First-principles data

1. KYGeS₄ (P2₁), Te on the S site (site 3 of 4), 1/16 substitution: HSE06 hybrid DFT calculated largest Eg near the Fermi energy 3.068 eV, calculated ε(lowest unoccupied) − ε(highest occupied) 3.068 eV; vs observed: undoped KYGeS4 (P21): band gap = 3.15 eV
2. HfTiSe₃Te (P2₁/m), In on the Ti site, 1/4 substitution: HSE06+D3(BJ) (remark: doubtful: the average over energy may be far from the value at the Fermi level itself, and can even change the other way) density of states within about 0.4 eV of the Fermi energy 0.222 states/eV per atom
3. MgAl₄O₇ (C2/c), neutral interstitial Al, 48-atom simulation cell: GGA-PBEsol net μ_spin per cell 1 μB, largest on-site spin moment 0.092 μB
4. YCo₂Ge₂ (Cmme), Zn on the Co site (5-fold site), 1/12 substitution: r2SCAN meta-GGA density of states within about 0.4 eV of the Fermi energy 0.608 states/eV per atom
5. As₈Te₃ (C2/m), neutral vacancy on the As sublattice (site 3 of 4), 33-atom simulation cell: HSE06+D3(BJ) density of states within about 0.4 eV of the Fermi energy 0.270 states/eV per atom
6. pyrite-type SnO2 (Pa-3): r²SCAN+SOC calculated largest Eg near the Fermi energy 1.611 eV, calculated ε(lowest unoccupied) − ε(highest occupied) 1.611 eV; vs observed: SnO2 (rutile, P42/mnm): band gap = 3.7 eV (0 K)
7. CdZn₃O₄ (Pmn2₁), Br on the O site (site 1 of 3), 1/16 substitution: DFT-LDA calculated largest Eg near the Fermi energy 0.453 eV, calculated ε(lowest unoccupied) − ε(highest occupied) 0.000 eV; vs observed: CdZn3O4 (alloy, P63mc): band gap = 2.46 eV (film, near-band-edge luminescence)
8. Pt₅Cu₇ (P3m1): PET-OMat-S (machine-learned potential) Hill shear modulus 69.99 GPa, VRH Young's modulus 186.0 GPa, c11 317.5 GPa, c12 129.0 GPa, c13 115.7 GPa, c33 279.1 GPa